Simulation summary

zb-MnAs by r2SCAN meta-GGA -> largest site-resolved magnetic moment 3.93 Bohr magnetons, magnetic polarization J 1.00 T, abs(P(E_F)) 100 %, magnetic energy difference ΔE = E_other − E_FM (lowest-energy other order) 65 meV per magnetic atom [lab value: MnAs (NiAs type, P63/mmc): ordered moment = 3.5 μB (powder, for Mn, 130 K, magnetic form factor extrapolated to zero scattering vector, neutron diffraction); MnAs (hexagonal, P63/mmc): saturation magnetisation = 0.842 T]
Tl2SnS3 (C2/m) by r2SCAN+rVV10 -> mass density 6.36 g/cm3, energy relative to competing phases 18 meV/atom, E_coh 3.40 eV per atom [lab value: density = 6.27 g/cm³ (monoclinic)]
ZnIn2S4 (C2/m) by DFT (PBE) -> ΔH_f -0.5 eV per atom
Fe3Pt (P6_3/mmc, No. 194) by r2SCAN meta-GGA -> magnetization M 2.4 μB/atom [lab value: Fe0.75Pt0.25 (Pm-3m): saturation moment per atom = 2.15 μB]
K2NiCoCl6 (P2_1/c, No. 14) by r2SCAN+U+rVV10 -> largest site-resolved magnetic moment 2.64 Bohr magnetons, magnetic polarization J 0.00 T, magnetic energy difference ΔE = E_other − E_FM (lowest-energy other order) -86 meV per magnetic atom
KIn3Br4 (Pm-3m) by r2SCAN+rVV10 -> magnetization M 0.0 μB/atom
CaCoO3 (Pnma) by r2SCAN meta-GGA -> largest site-resolved magnetic moment 0.79 Bohr magnetons, magnetic polarization J 0.23 T
Ta3Os (Fm-3m, No. 225) by r2SCAN meta-GGA -> ΔH_f -0.3 eV per atom
LiSrBi (P4/nmm, No. 129) by r2SCAN meta-GGA -> volume 29 A^3/atom
Ta3Ru2Ir5Cu10 (P4/mmm), no spin by DFT (PBE) -> ΔH_f -0.2 eV per atom
YNi2BP2 (I4/mmm, No. 139) by r2SCAN meta-GGA -> ΔH_f -0.7 eV per atom
W2N3 (R-3m, No. 166), spin polarization neglected by r2SCAN meta-GGA -> ΔH_f -0.1 eV per atom
Cs2SrMn4As4 (I4/mmm, No. 139) by r2SCAN+rVV10 -> mass density 5.27 g/cm3, energy relative to competing phases 16 meV/atom, E_coh 3.46 eV per atom
Pr2AuSb4 (P-4m2, No. 115) by DFT (PBEsol) (remark: 4f moments left out) -> magnetization M 0.0 μB/atom
RbPF6 (R-3, No. 148) by DD-RSH-CAM with spin-orbit coupling -> calculated energy gap 15.3 eV
Li2ZnPb (F-43m, No. 216) by r2SCAN meta-GGA -> ΔH_f -0.3 eV per atom
KNa3WO5 (C2/m, No. 12) by DFT (PBE) -> magnetization M 0.0 μB/atom
KVWF6 (Cm) by r2SCAN+U -> magnetization M 0.0 μB/atom
Li4SmHg3 (Ima2, No. 46) by the learned potential PET-OMat, at its own relaxed structure and not DFT's -> volume V after geometry optimisation with a machine-learned force field 20.30 A^3/atom, MLIP formation energy (MLIP-relaxed structures) -0.303 eV per atom, energy relative to competing phases from a machine-learning potential at its own optimized geometries 69 meV/atom
Mg3TeSe2 (R3m), compare: mixture by DFT (PBE) -> volume per atom (PBE) 29.30 A^3/atom, formation energy ΔE_f at the Perdew–Burke–Ernzerhof level -1.112 eV per atom
LuIr2Ge (I4/mmm), no spin by DFT (PBE) -> mass density 14.11 g/cm3, E_coh 6.12 eV per atom, DOS at the Fermi level 0.69 per eV per atom
Ag2SbAsS4 (P1) by r2SCAN+rVV10 -> mass density 5.18 g/cm3, E_coh 3.27 eV per atom
BePdF6 (R-3, No. 148) by r2SCAN meta-GGA -> energy required to liberate one F2 molecule 1.76 eV per molecule, first-stage gravimetric F2 release capacity 8.3 %
Ca2BeCrN4 (I-4) by HSE06 hybrid DFT -> calculated min. direct gap 2.80 eV
Ag3V2F14 (P-1) by r2SCAN+U -> ΔH_f -2.3 eV per atom
Na3H(OH)2 (Cccm, No. 66) by DFT (PBE) -> K_0 22 GPa
BaZrB2O6 (P2_1, No. 4) by r2SCAN meta-GGA -> mass density 5.15 g/cm3, energy relative to competing phases 86 meV/atom, E_coh 6.81 eV per atom
Co2NiSi6 (P-3m1, No. 164) by DFT (PBE) -> ΔH_f -0.5 eV per atom
CsCrCoP2 (I-4m2, No. 119) by r2SCAN meta-GGA (remark: the magnetic order is undecided) -> magnetization M 0.0 μB/atom
WMo2S4 (C2/m) by HSE06 hybrid DFT -> calculated energy gap 0.0 eV
NaEuAsS4 (Ama2, No. 40) by r2SCAN meta-GGA -> calculated min. direct gap 0.20 eV
CsIr2Ge2 (I4/mmm, No. 139) by r2SCAN meta-GGA -> volume 25 A^3/atom